When NaLi(BF₄)₂ in R32, rhombohedral is calculated with HSE06, the volume is 11.4 Å³/atom. We ran r2SCAN on CsPd₄As₂ in R3̄m, rhombohedral and found that its volume is 21.9 Å³/atom. We ran r2SCAN+rVV10 on ZnBe₃MnS₅ in P3m1, trigonal and found that its volume is 16.5 Å³/atom. We ran r2SCAN+rVV10 on Ba2CdSb2 in Cmc21 and found that its volume is 37.7 Å³/atom. Experiment gives FeV2O4 (Fd-3m) a volume of 10.79 Å³/atom (diffraction). When coulsonite (FeV₂O₄) is calculated with r2SCAN, the volume is 10.5 Å³/atom. When Rb₂LiLuF₆ in Fm3̄m, cubic is calculated with HSE06, the volume is 15.7 Å³/atom. We ran r2SCAN on Ba₇Mn₁₆P₁₆ in P4/mmm, tetragonal and found that its volume is 21.6 Å³/atom. When TiMnP in P-62m is calculated with r2SCAN, the volume is 12.9 Å³/atom. We ran PBE on Bi2NbBr2 in Immm and found that its volume is 37.1 Å³/atom. We ran r2SCAN on KWN₂ in I4̄2d, tetragonal and found that its volume is 18.3 Å³/atom. Measurements on TlF (Pma2) find a volume of 20.52 Å³/atom (diffraction). When TlF in Fm3̄m, cubic is calculated with HSEsol, the volume is 21.2 Å³/atom. When B2 PtAl in Pm-3m is calculated with r2SCAN, the volume is 14.4 Å³/atom. When Sm₂ZnSb₄ in P4̄m2, tetragonal is calculated with r2SCAN, the volume is 27.1 Å³/atom. When NaAgTe in P4/nmm, tetragonal is calculated with HSEsol, the volume is 24.9 Å³/atom. When CsHgAlF₆ in Imma, orthorhombic is calculated with r2SCAN, the volume is 16.0 Å³/atom. We ran r2SCAN+rVV10 on HfOS in R3̄m, rhombohedral and found that its volume is 16.5 Å³/atom.